DFT results

When C15 YIr2 (+1% biaxial strain in the (001) plane) is calculated with PBE+rVV10L, the density of states within about 0.2 eV of the Fermi level is 0.616 states/eV per atom.

When D022 tantalum trialuminide (I4/mmm, tetragonal) (+2% uniaxial strain along [001]) is calculated with EAM (force field), the lowest optical phonon at the zone centre (negative if imaginary) is 104.3 cm⁻¹.

When a sheet of BiSbTe3 is calculated with HSE06@PBE, the calculated band gap is 1.19 eV.

We ran AM05 on FeCl2 (P42/mnm) (remark: not the ground state) and found that its magnetic moment is 1.33 μB per atom. Experiment gives FeCl2 (R-3m) a saturation moment per atom of 1.467 μB (single crystal, in a saturating field, 4.2 K, saturation magnetisation above the metamagnetic transition).

When SnCdSSe (R3m, rhombohedral) (on the lattice of SnGeSSe) is calculated with DFT (PBEsol) (remark: doubtful: it relaxed to a cell whose proportions differ from the given one's by over 8%), the lowest optical phonon at the zone centre (negative if imaginary) is 74.83 cm⁻¹.

We ran r2SCAN+D3(BJ) on ZnCdGaAl3O8 (R3m) and found that its formation energy is -2.59 eV per atom.

When LaCuZn (Imm2, orthorhombic) is calculated with PBE+D3(BJ), the volume is 20.5 Å³ per atom.

When Hf2ZrS6 (P-3m1) (+4.5% shear strain between [11-20] and [1-100]) is calculated with optB88-vdW, the calculated band gap is 0.81 eV.

When InAlSb2 (P-4m2, tetragonal) (+2.4% uniaxial strain along [001], other dimensions held) is calculated with PBE+D4 (remark: without LO-TO splitting), the highest zone-center phonon is 306 cm⁻¹.

We ran DFT-LDA on K3Ca2Cl7 (I4/mmm) and found that its electron effective mass is 0.43 electron masses.

When 4H-silicon carbide (+1.2% biaxial strain in the (0001) plane) is calculated with GFN1-xTB (tight binding), the volume is 11.5 Å³ per atom. As measured, unstrained SiC (R3m) has a volume of 10.36 Å³/atom (diffraction).

When perovskite-type Mn4C (Pm-3m, cubic) (-1% biaxial strain in the (111) plane) is calculated with DFT (PBE) (remark: doubtful), the density of states within about 0.2 eV of the Fermi level is 0.775 states/eV per atom, the largest spin moment on one atom is 3.259 μB, the energy relative to the unstrained cell is 2.684 meV/atom and the mean in-plane stress, positive in tension is -4.149 GPa.